According to DFT-LDA, La$_{2}$RuMnO$_{6}$ in Fm$\bar{3}$m has an E$_{form}$ of -2.63 eV/atom.

According to DFT-LDA, Al$_{2}$O$_{2}$Se in I4/mmm has an E$_{form}$ of -2.15 eV/atom.

At the DFT-LDA level, PbZn$_{3}$S$_{4}$ in P3m1 shows an E$_{form}$ of -0.74 eV/atom.

According to r²SCAN, TaCoNiAl in P4mm (remark: doubtful: it includes the strain energy of another functional's geometry) has an E$_{form}$ of -0.38 eV/atom.

According to r2SCAN+D3(BJ), vulcanite CuTe in Pmmn has an E$_{form}$ of -0.06 eV/atom. When it is measured, the formation enthalpy is -23.5 kJ/mol (give or take 0.016, at 298 K, from the electromotive force of cells).

At the r²SCAN level, YGa$_{2}$N$_{3}$ in P2$_{1}$/m shows an E$_{form}$ of -0.74 eV/atom.

At the GGA-PBEsol level, Cd3BiSbAs2 in P-6m2 (remark: doubtful: it includes the strain energy of another functional's geometry) shows an E$_{form}$ of 0.24 eV/atom.

At the GGA-PBE level, LaBiRu2O6 in R3 shows an E$_{form}$ of -1.53 eV/atom.

At the r2SCAN+D3(BJ) level, Be$_{7}$HgSe$_{6}$Te$_{2}$ in Amm2 (remark: doubtful: it includes the strain energy of another functional's geometry) shows an E$_{form}$ of -0.68 eV/atom.

According to GGA-PBEsol, In$_{5}$Ga$_{3}$Te$_{8}$ in C2 has an E$_{form}$ of -0.22 eV/atom.

According to MACE-MPA-0 (machine-learned potential), CaAg$_{2}$O$_{2}$ in I4$_{1}$/amd has an E$_{form}$ of -1.24 eV/atom.

At the GGA-PBEsol level, Sn$_{2}$Ge$_{3}$SeTe$_{4}$ in Cm shows an E$_{form}$ of -0.18 eV/atom.

According to MACE-MPA-0 (machine-learned potential), ScInGa$_{2}$O$_{6}$ in Cm (remark: doubtful: it relaxed to a cell whose proportions differ from the given one's by over 8%) has an E$_{form}$ of -2.27 eV/atom.

At the PBE+D3 level, In3BP4 in P-43m shows an E$_{form}$ of -0.11 eV/atom.

According to WC, KLaTi2O6 in P4/mmm (remark: doubtful: it includes the strain energy of another functional's geometry) has an E$_{form}$ of -3.13 eV/atom.

According to r²SCAN, InS in I4/mcm has an E$_{form}$ of -0.58 eV/atom. As measured, InS (Pnnm) has a formation enthalpy of -140.6 kJ/mol (298 K).

At the MACE-MPA-0 (machine-learned potential) level, TaVC2 in P4/mmm shows an E$_{form}$ of -0.55 eV/atom.

According to DFT-LDA, Na$_{6}$CSe in P$\bar{6}$m2 has an E$_{form}$ of 0.20 eV/atom.

At the GGA-PBEsol level, ZrTaF$_{6}$ in Fm$\bar{3}$m shows an E$_{form}$ of -2.86 eV/atom.

At the LAK level, LaNi$_{2}$Ge$_{2}$ in I4/mmm (remark: doubtful: it includes the strain energy of another functional's geometry) shows an E$_{form}$ of -0.63 eV/atom.

According to rev-vdW-DF2, FeNiP2S6 in C2 has an E$_{form}$ of -0.33 eV/atom.

According to GGA-PBE, InBAsSb in R3m has an E$_{form}$ of 0.16 eV/atom.

At the rSCAN level, HfV$_{2}$TiSi$_{4}$ in R3m (remark: doubtful: it includes the strain energy of another functional's geometry) shows an E$_{form}$ of -0.33 eV/atom.

According to GGA-PBE, Sc3InN4 in C2/m (C2/m order with 38% unlike pairs) has an E$_{form}$ of -1.34 eV/atom.